r2SCAN run on Hf3In2Ga (space group Pbcm) finished: mean atomic volume = 20.6 A^3/atom
r²SCAN+rVV10 run on B2O3 (boron oxide) (space group P1, #1) finished: D_calc = 1.69 g/cm³, signed distance to the hull of all other phases (positive above) = 61 meV per atom, cohesive energy = 6.75 eV per atom; vs experimental value: B2O3 (amorphous): density 1.84 g/cm³ (commercial glass, from specific gravity); B2O3 (hexagonal, P3121): cohesive energy 6.4718 eV per atom (0 K)
r²SCAN+rVV10 run on Zn3NiS5 (space group Cmc21) finished: site magnetic moment (max.) = 1.41 μB, μ_0M_s = 0.00 T, FM stabilisation energy against the most favourable competing order = -44 meV per magnetic atom
r²SCAN+rVV10 run on AgHgSe2 (silver mercury selenide) (space group R-3m, #166) finished: signed distance to the hull of all other phases (positive above) = 86 meV per atom, DOS at E_F = 0.51 per eV per atom
r2SCAN run on Ba3Nb2Mo2O12 (barium niobium molybdenum oxide) (space group Fdd2, #43) finished: FM stabilisation energy against the most favourable competing order = -49 meV per magnetic atom
r²SCAN+rVV10 run on Y4TiSb5 (yttrium titanium antimonide) (space group P-3m1, #164) (remark: the magnetic order is undecided) finished: total magnetic moment per atom = 0.09 μB/atom
r2SCAN run on ZnGa2SnO6 (zinc gallium tin oxide) (space group R3, #146), no spin finished: heat of formation = -1.89 eV per atom
r²SCAN+rVV10 run on triclinic RhBi2 finished: mean atomic volume = 25.4 A^3/atom; vs experimental value: RhBi2 (P21/c): volume 24.14 Å³/atom (diffraction)
r2SCAN run on Nb-Cu compound Nb3Cu (space group Pm-3n, #223) (remark: the magnetic order is undecided) finished: total magnetic moment per atom = 0.13 μB/atom
r2SCAN run on Au2InSn2Si3 (space group P-3m1) finished: mean atomic volume = 22.6 A^3/atom
HSE06 run on CsBiMn4Te3 (cesium bismuth manganese telluride) (space group Amm2, #38) finished: computed band-gap energy = 2.00 eV
r²SCAN+U run on Ni3(AsO4)2 (nickel arsenate) (space group R-3m, #166) finished: heat of formation = -1.39 eV per atom; vs experimental value: Ni3(AsO4)2 (phase not stated): formation enthalpy -1849.3 kJ/mol (298.15 K)
r2SCAN run on BaWF8 (barium tungsten fluoride) (space group P4nc, #104) finished: mean atomic volume = 14.2 A^3/atom
PBEsol+DMFT at 600 K run on orthorhombic CaVO3 (space group Pnma, #62), double counting: following, bands: pbesol, kelvin: 600 finished: magnetic-ion contribution to the states at the poorer edge of the DMFT gap (0 if there is no gap or a wide band sets it) = 0.00 %
r2SCAN run on Al2MoO6 (space group P42/mnm), no spin finished: heat of formation = -2.71 eV per atom
r²SCAN+U run on MgMn2MoO6 (magnesium manganese molybdenum oxide) (space group P1, #1) finished: mean atomic volume = 11.0 A^3/atom